B2S2O9 (C2), under 1.5 GPa pressure | r2SCAN+D3(BJ) | hole mass (harmonic mean over directions): 2.385 m_e
RhNb2 (Fmmm) | rev-vdW-DF2 | formation energy: -0.21 eV/atom
PbRb2S2 (Ibam) | AK13 | electron effective mass: 2.04 m_e
SrRuFeO6 (P-31c), -1.5% biaxial strain in the (0001) plane | HSE06 | magnetic moment: 0.67 μB/atom
Sn8S4SeTe3 (C2/m), -2% uniaxial strain along [001] | GAM | energy relative to the unstrained cell: 1.029 meV/atom | uniaxial stress, positive in tension: -0.589 GPa
Ti5SnSi2 (I4/mcm) | PBEsol | formation energy: -0.67 eV/atom
Zn4RbAs3 (P4/mmm), using the KZn4As3 cell parameters | HSE06 | calculated band gap: 0.69 eV [experimental value: unstrained Zn4RbAs3 (P4/mmm): band gap 0.58 eV (polycrystal, Arrhenius fit of intrinsic resistivity above 595 K)]
montroydite (HgO) (Pnma), -2.4% biaxial strain in the (010) plane, other dimensions held | ωB97X | calculated smallest direct gap: 7.854 eV
C3H9ClSn (P2_1/m) | r2SCAN+D3(BJ) | volume: 11.6 Å³/atom
Sc2SeTe2 (R-3m), under biaxial strain of +2.4% in the (0001) plane, other dimensions fixed | rVV10 | energy relative to the unstrained cell: 9.660 meV/atom | mean in-plane stress, positive in tension: 2.191 GPa
RuWO4 (I41md) | SevenNet-0 (machine-learned potential) | elastic constant C44: 56.45 GPa | Poisson's ratio (Hill average): 0.384 | longitudinal speed of sound in a polycrystal: 6.079 km/s | transverse speed of sound in a polycrystal: 2.638 km/s | elastic Debye temperature: 393.0 K
C5H3I2N (Fmm2), at 1 GPa | r2SCAN+D4 | hole mass (harmonic mean over directions): 0.936 m_e
CuCo9WTi (R3m), [1-100] axis strained uniaxially by -0.75% | PBEsol | mean transverse strain: 0.236 %
PbCs2F6 (Fm-3m) | SevenNet-l3i5 (machine-learned potential) | formation energy: -2.47 eV/atom
CsRbLi4As2 (Pmm2) | r2SCAN (remark: doubtful: it includes the strain energy of another functional's geometry) | formation energy: -0.70 eV/atom
BiTe (Fm-3m), -1.5% biaxial strain in the (001) plane | PBEsol | volume: 31.7 Å³/atom [experimental value: unstrained BiTe (Fm-3m): volume 33.85 Å³/atom (diffraction)]